compound & space group & functional & cell volume per atom [Å^3/atom] & expt. \\
\hline
copper chloride CuCl & Fm-3m & LAK & 17.7 & CuCl (P63mc): volume 21.25 Å³/atom (diffraction) \\
CdTiBi2 intermetallic & R3m & PET-OMAD-S (machine-learned potential) & 27.8 & - \\